Computed values

K2NiSb2 (Cmcm); DFT-r2SCAN; K_0: 20 GPa
Co4ZrMg (F-43m, No. 216), (331) surface; DFT-r2SCAN; surface energy σ: 2.16 J m⁻²
Ba3V6O17(O2) (P1); DFT-r2SCAN; calculated VBM–CBM gap: 2.04 eV
Bi2Ca5SrBaSiO6 (Cmcm, No. 63); DFT-PBEsol; E_form: -2.43 eV/atom
W3Ta (C2/m, No. 12); DFT-r2SCAN; ρ_calc: 18.62 g/cm3; decomposition energy ΔE_d (compound minus competing phases): 2 meV atom⁻¹; atomization energy per atom: 8.06 eV/atom; DOS(E_F): 0.34 per eV per atom
CoTh (R-3m, No. 166); r2SCAN+rVV10; magnetization M: 0.00 μB/atom
Ba3GeNb32O56 (Pm); DFT-r2SCAN; magnetization M: 0.00 μB/atom
Nd3AsSe3 (P213); r2SCAN+rVV10; modulus of rigidity: 45 GPa; modulus of elasticity in tension: 112 GPa
RhTa2F12·2H2O (P-1, No. 2); r2SCAN+rVV10; largest atom-resolved magnetic moment: 0.72 Bohr magnetons; saturation magnetic polarisation J_s: 0.00 T; FM stabilisation energy against the most favourable competing order: -1 meV per magnetic atom
Ru8TiGe3Si4 (Pm-3m, No. 221); revTPSS; V/N: 12.9 Å³/atom
VCu3O4 (I-42m, No. 121); r2SCAN+U+rVV10; calculated VBM–CBM gap: 0.38 eV; vs experimental value: optical gap 1.17 eV (roughly, at an unstated temperature, by diffuse reflectance, on a powder)
AuPd2Fe3 (C2/m, No. 12); DFT-r2SCAN; modulus of rigidity: 48 GPa; modulus of elasticity in tension: 131 GPa
TiNiF8 (C2/m, No. 12); DFT-HSE06; calculated minimum vertical gap between the valence and conduction bands: 2.40 eV
c-Zr3N4; DFT-r2SCAN; ρ_calc: 7.04 g/cm3; decomposition energy ΔE_d (compound minus competing phases): 61 meV atom⁻¹; atomization energy per atom: 6.92 eV/atom; vs experimental value: density 7.15 g/cm³ (cubic (c-Zr3N4))
VAl3O6 (R3, No. 146), ion: Cu, by: interstitial, directions: 1; HSE06 (on a learned potential's structures, which DFT didn't relax again where its forces were small, with any size correction from that potential's own relaxations, and in HSE06's lattice); copper interstitial migration energy along the most favorable pathway (HSE06): 2.48 eV
GaCdSbS (R3m, No. 160); DFT-HSE06; calculated minimum vertical gap between the valence and conduction bands: 0.91 eV; calculated E_gap with SO coupling: 0.69 eV